SevenNet-0 (machine-learned potential) run on InGaAl4N6 [P3m1] finished: formation energy = -0.98 eV/atom
DFT-PBE run on Ga7P4As3 [R3m] finished: formation energy = -0.38 eV/atom
DFT-PBE run on SrAl2SnO6 [I-42m] (remark: doubtful: it includes the strain energy of another functional's geometry) finished: formation energy = -2.36 eV/atom
DFT-PBEsol run on Ca2LiGe [F-43m] finished: formation energy = -0.19 eV/atom
DFT (r2SCAN) run on Ir3Se8 [R-3] (remark: doubtful: it includes the strain energy of another functional's geometry) finished: formation energy = -0.35 eV/atom
PBE+U run on Na3Cr3VO8 [C2/m] finished: formation energy = -2.31 eV/atom
DFT (r2SCAN) run on ZrVC2 [R-3m] finished: formation energy = -0.72 eV/atom
DFT (LDA) run on Hf4TiC5 [Immm] (remark: doubtful: it includes the strain energy of another functional's geometry) finished: formation energy = -0.97 eV/atom
DFT-PBEsol run on PdCoOTe [R3m] finished: formation energy = -0.17 eV/atom
DFT (LDA) run on Mn3PdNi4 [Cmmm] (remark: doubtful: it includes the strain energy of another functional's geometry) finished: formation energy = 0.15 eV/atom
SevenNet-l3i5 (machine-learned potential) run on MnFePt6 [P4/mmm] finished: formation energy = -0.22 eV/atom
DFT-PBEsol run on W4Ti [R-3m] finished: formation energy = -0.11 eV/atom
DFT-PBE run on YCoAl9 [P63/mmc] finished: formation energy = -0.25 eV/atom
DFT (LDA) run on TiO2, isolated sheet finished: formation energy = -3.20 eV/atom
DFT-PBE run on TiWNi4 [F-43m] finished: formation energy = -0.13 eV/atom
DFT-PBEsol run on LaFeO3 [R-3c], started as R3c finished: formation energy = -2.50 eV/atom [measured: LaFeO3 (Pnma): formation enthalpy = -1351 kJ/mol, or -2.801 eV/atom (compiled experimental thermochemistry)]